DFT results

- Hf5W (#123): PBEsol (remark: without LO-TO splitting) highest optical phonon frequency at Γ 150 1/cm
- Na2MgZrS4 (P2/m): DSH theoretical band-gap energy 2.61 eV
- ZrTiTe4 (#12), external pressure of 1 GPa: r²SCAN+D3(BJ) lattice parameter a 14.64 Å, unit-cell parameter b 3.850 Å, lattice constant c 6.697 Å, density ρ 6.410 g/cm3, avg. NN distance rNN 2.797 Å, shortest bond length from Ti to its first coordination sphere 2.783 Å
- Cs2AlVTe4 (#5): r2SCAN (remark: doubtful) electron effective mass m* 2.19 mₑ
- HfNb2Se5Te (#8): optB86b-vdW (remark: doubtful: it includes the strain energy of another functional's geometry) enthalpy of formation -0.91 eV per atom
- NiSnO3 (#148), -0.75% [11-20] uniaxial strain: HSE06 (remark: without LO-TO splitting) highest optical phonon frequency at Γ 651 1/cm
- BaMgAl3 (#119): PBEsol+D3(BJ) theoretical band-gap energy 0.00 eV
- TaNb2Pt3Al6 (#65): MS2 mean density of states in a window of roughly ±0.4 eV centred on EF 0.441 states/eV per atom
- Sr2AuAs (R-3m): PBEsol B0 30 GPa
- RbCaCO3F (P-6m2), on the lattice of RbSrCO3F: LDA lowest ω_opt(Γ) (< 0 if imaginary) -86.49 1/cm, mean high-frequency relative permittivity 2.500, polarization-averaged long-wavelength refractive index 1.581, birefringence (ne − no) -0.125
- Ca2CdO3 (Immm): SCAN+rVV10 enthalpy of formation -2.67 eV per atom
- BaSrCa2P2O (#107), -1% [001] uniaxial strain: LDA theoretical band-gap energy 0.52 eV
- Sc3Se2S (#71), -1% [001] uniaxial strain: r2SCAN V/N 19.4 Å^3/atom
- MgAg2PbSe4 (#121): MACE-MPA-0 (machine-learned potential) B0 42 GPa
- SnO2 (#164): HSE06+D3(BJ) (remark: without LO-TO splitting) highest optical phonon frequency at Γ 541 1/cm; vs experiment: SnO2 (rutile (cassiterite), P42/mnm): highest zone-centre phonon = 773 cm⁻¹ (Raman)
- FrAgCu2Se2 (C2/m): DD-PBE0 theoretical band-gap energy 3.07 eV
- PbSiO4 (#113), fixed SnSiO4 cell: r2SCAN avg. NN distance rNN 1.803 Å, avg. NN distance at the Pb site (6 neighbors) 2.079 Å
- HfIn2Zn (I-4m2): r²SCAN+SOC enthalpy of formation -0.09 eV per atom
- Zr2Nb2VN5 (P3m1), on the lattice of Ta2Nb2VN5: r2SCAN room-temperature resistivity 34.2 μΩ cm
- Nb2VAu9 (#164): PBEsol lowest ω_opt(Γ) (< 0 if imaginary) 38.60 1/cm
- TiPtS4 (#164): r²SCAN+D3(BJ) lowest ω_opt(Γ) (< 0 if imaginary) 36.16 1/cm
- Ca2MgPAs (#36): WC theoretical band-gap energy 1.31 eV
- Ag3Cd (#221), fixed Ag3In cell: WC (remark: without LO-TO splitting) highest optical phonon frequency at Γ 160 1/cm
- Mo2W5 (#166): PET-OMAD-S (machine-learned potential) B0 286 GPa